| Crystal | Space group | Case | Method | Result | experiment |
|---|---|---|---|---|---|
| SrEu₃O₄ (strontium europium oxide) | Pm3̄m | - | r2SCAN meta-GGA | bulk modulus B0 102 GPa | - |
| TlMnTe₂ (thallium manganese telluride) | R3m | - | r2SCAN meta-GGA | magnetic moment per atom 1.01 μ_B/atom | - |
| BaBe₂N₂ (barium beryllium nitride) | P4/mbm | - | r2SCAN+rVV10 | bulk modulus B0 107 GPa | - |
| Sr-Sn compound Sr₂Sn | Fm3̄m | temperature: 300, doping: 20 | r2SCAN meta-GGA | electron m*_cond at n = 10²⁰ cm⁻³ and 300 K 0.64 m0; Nv*K* for electrons (n = 10²⁰ cm⁻³, T = 300 K) 2.7; maximum n-type power factor along the best axis at 300 K (τ = 10 fs) 9.1 μW/(cm K²); hole conductivity effective mass m*c (p = 10²⁰ cm⁻³, T = 300 K) 1.56 m0; complexity factor (p-type, 10²⁰ carriers/cm³, 300 K) 2.7; doping-optimized p-type power factor along the most favorable axis at 300 K for a 10 fs scattering time 17.2 μW/(cm K²) | - |
| Li2V3O7 | C2/m | - | r2SCAN+U | heat of formation -2.37 eV per atom | - |
| BaIn₂P₂ (barium indium phosphide) | P6₃/mmc | - | GGA-PBE | mean atomic volume 28.6 Å^3/atom | BaIn2P2 (P21/m): volume = 26.92 Å³/atom (90 K, diffraction) |
| Li-Sr-Sn compound Li₂SrSn | P6₃mc | - | HSE06 hybrid DFT | calculated lowest direct bandgap 0.50 eV; formation energy ΔEcp relative to the most competing phases 39 meV/atom | - |
| La₂ZnPtO₆ (lanthanum zinc platinum oxide) | R3̄ | - | HSE06 hybrid DFT | magnetic moment per atom 0.00 μ_B/atom | - |
| ZrPtSi (zirconium platinum silicide) | Pnma | - | GGA-PBE | crystal density 10.52 g cm⁻³; formation energy ΔEcp relative to the most competing phases -223 meV/atom; cohesive energy (E_coh) 6.60 eV per atom; electronic DOS g(EF) 0.11 per eV per atom | - |
| Tl₅Se₂I | I4/mcm | - | r2SCAN+rVV10 | crystal density 8.54 g cm⁻³; formation energy ΔEcp relative to the most competing phases -10 meV/atom; cohesive energy (E_coh) 2.84 eV per atom | - |
| CsBa2CaF7 | P4/mbm | - | r2SCAN meta-GGA | mean atomic volume 18.3 Å^3/atom | - |
| MnCdOF₂ | Cc | - | r2SCAN+U | mean atomic volume 13.4 Å^3/atom | - |
| K3B6O10Cl | R3m | - | GGA-PBE | magnetic moment per atom 0.00 μ_B/atom | - |
| Ti-Mn-Cu-Sn compound TiMn₅Cu₃Sn | Cm | - | r2SCAN+rVV10 | magnetic moment per atom 0.00 μ_B/atom | - |
| FeCl₃ (ferric chloride) | P1̄ | - | r2SCAN+rVV10 | magnetic moment per atom 0.00 μ_B/atom | - |
| NbAs (niobium arsenide) | I4₁md | - | GGA-PBE | shear modulus 91 GPa; Young modulus 229 GPa | - |